First-principles data

At1 Cd2 P1 [I-42d]; DFT-r2SCAN; enthalpy of formation: -0.44 eV/atom
As1 Br2 Cd4 Sb1 [I-4]; PET-OMat-S (machine-learned potential); G_VRH: 7.29 GPa; Hill-averaged Young's modulus: 19.90 GPa; elastic constant C11: 28.62 GPa; elastic constant C12: 20.96 GPa; elastic constant C13: 20.95 GPa; elastic constant C33: 38.57 GPa
Cu1 Ga1 Se1 Te1 [Cc]; evGW0@PBEsol; computed minimum direct band gap: 0.917 eV; vs experimental value: Cu1 Ga1 Se1 Te1 (I-42d): band gap = 1.5 eV (film, optical transmittance and reflectance)
As1 Hf1 P1 Ta1 [P6_3mc]; DFT-r2SCAN; electronic DOS in a window of about ±0.2 eV centered on the Fermi energy: 0.378 states/eV per atom
Cu1 O3 Se1 [P2_1/m]; MACE-MPA-0 (machine-learned potential); V/N: 12.2 A^3/atom; vs experimental value: Cu1 O3 Se1 (P-1): volume = 13.20 Å³/atom (diffraction)
Al2 Ga2 Se1 Te5 [Cm]; r2SCAN+D4+SOC; computed minimum direct band gap: 0.963 eV
Nb1 Ni1 Pt1 [C2/c], +4.5% (001) biaxial strain; PET-MAD-S 1.6 (machine-learned potential); V/N: 15.2 A^3/atom
Cr2 Mn1 Mo3 V6 [Cmmm]; DFT-r2SCAN; enthalpy of formation: -0.04 eV/atom
Se3 Zr1 [P2_1/m], -3% (001) biaxial strain; HSE06+D3(BJ); V/N: 21.4 A^3/atom; vs experimental value: unstrained Se3 Zr1 (P21/m): volume = 23.89 Å³/atom (diffraction)
Heusler NbCo2Al, +0.8% (001) biaxial strain; PBEsol+DMFT; largest screened d-shell local moment in the paramagnetic phase: 0.589 Bohr magnetons; highest instantaneous on-site magnetic moment of the d electrons: 1.711 Bohr magnetons; ratio of the quasiparticle effective mass to the band mass: 2.118
In6GaAlSb8 [R3m]; DFT-r2SCAN; ρ: 5.423 g cm⁻³; average nearest-neighbour interatomic distance: 2.770 angstrom; lattice constant a: 4.566 angstrom; cell length c: 89.53 angstrom; ⟨d⟩ from the Sb site to its 4 NNs: 2.797 angstrom
Cd1 F6 Si1 [Fm-3m]; DFT (LDA); enthalpy of formation: -2.99 eV/atom